Simulation summary

La6Rh2CoAu (R3), Pt dopant on a Rh site (next to 1 Au and 6 La), sublattice concentration 1/8 / DFT (PBEsol) / density of states within about 0.4 eV of the Fermi level: 0.860 states/eV per atom
keatite (SiO2) (P4_32_12), Cr dopant on a Si site (site 1 of 2), sublattice concentration 1/12 / M08-SO / computed widest gap near the Fermi level: 7.432 eV / computed gap between filled and empty levels: 7.432 eV / net spin moment of the cell: 2 μB / largest spin moment on one atom: 2.023 μB [experiment: undoped SiO2 (phase not stated): band gap = 9.0 eV (300 K)]
MgCd4Hg3S8 (P3m1), Zn dopant on a Hg site (site 3 of 3), sublattice concentration 1/9 / DFT (PBEsol) / substitution energy: -1.2 eV
VSn2 (P6_422) / PBEsol+DMFT / largest lasting moment of a d shell in the paramagnet: 0.799 μB / largest instantaneous moment of a d shell: 2.180 μB / mass enhancement of the quasiparticles: 1.730
CoRhPtAl4 (C2/m) / r2SCAN meta-GGA / density: 7.806 g/cm³ / mean distance to the nearest neighbour: 2.456 Å / lattice constant a: 13.51 Å / lattice constant b: 4.139 Å / lattice constant c: 7.183 Å / β of the conventional cell: 100.1 °
NiAl5 (P4/mmm), (110)-oriented surface, t_film = 7.9 Å / DFT (PBEsol) (remark: doubtful) / density of states within about 0.2 eV of the Fermi level: 0.454 states/eV per atom
LaScRhSi2 (I-4m2), neutral Rh vacancy, 25-atom cell, chemical potentials of the pure elements / r2SCAN meta-GGA / formation energy: 2.6 eV
YCrO3 (Pnma), (001) surface, 5.2 Å film / r2SCAN meta-GGA (remark: not the ground state) / ionization potential: 4.7 eV
YNi2In (R-3m) / HLE17 / density of states within about 0.2 eV of the Fermi level: 0.625 states/eV per atom / mean Fermi velocity: 4.966 10⁵ m/s
MgAl2O4 (Cmcm), As substituting for O (next to 4 Al), 1 in 40 / vdW-DF-cx / net spin moment of the cell: 1 μB / largest spin moment on one atom: 0.361 μB
MgCN2 (R-3m), Sb dopant on a C site, sublattice concentration 1/8 / r2SCAN meta-GGA (remark: doubtful) / computed widest gap near the Fermi level: 1.098 eV
Cu2SiO3 (Cmc2_1) / HSE06 hybrid DFT / lattice constant a: 10.55 Å / lattice constant b: 5.551 Å / lattice constant c: 5.186 Å / density: 4.442 g/cm³ / mean distance to the nearest neighbour: 1.705 Å / shortest distance between two atoms: 1.617 Å
B3 AlSb, Hg dopant on an Al site, sublattice concentration 1/27 / mBEEF / computed widest gap near the Fermi level: 1.526 eV / computed gap between filled and empty levels: 0.000 eV [experiment: undoped AlSb (F-43m): band gap = 1.6 eV]
Bi2SSe2 (Pnma), (010) surface, 4.1 Å film / HSE06 hybrid DFT / ionization potential: 6.3 eV
beta-BeH2O2, As dopant on an O site (site 2 of 2), sublattice concentration 1/16 / MS-B86bl / net spin moment of the cell: 1 μB
Ca2Cu4PtGe3 (C222), Si dopant on a Ge site (4-fold site), sublattice concentration 1/9 / HSE06 hybrid DFT / density of states within about 0.4 eV of the Fermi level: 0.320 states/eV per atom
MnCr2B4 (Immm) / r2SCAN meta-GGA / computed band gap: 0.0 eV
NbRhSb (F-43m) / DFT (PBEsol) / volume: 19 Å³/atom
Nb2GaC MAX phase (P6_3/mmc), Fe dopant on a Ga site, 12.5% Fe doping / WC / density of states within about 0.4 eV of the Fermi level: 0.420 states/eV per atom / spin polarisation near the Fermi level: -2.47 % / largest spin moment on one atom: 2.769 μB
CaPdPtGe2 (Cmme) / SOGGA11 / density of states within about 0.4 eV of the Fermi level: 0.474 states/eV per atom
Ti3Pt (Pm-3n), Ta dopant on a Ti site, sublattice concentration 1/24 / r2SCAN meta-GGA / substitution energy: 0.2 eV
Nb2CrMn3Ru6 (C2/m) / SevenNet-l3i5 (machine-learned potential) / formation energy: -0.1 eV/atom
Ti4SnN2O (P-6m2), neutral Ti vacancy (3-fold site), 32-atom cell / r2SCAN meta-GGA / density of states within about 0.4 eV of the Fermi level: 0.484 states/eV per atom
SrMg2N2 (P4mm), neutral N interstitial, 30-atom cell, from the pure elements / MACE-MPA-0 (machine-learned potential) / formation energy: 0.1 eV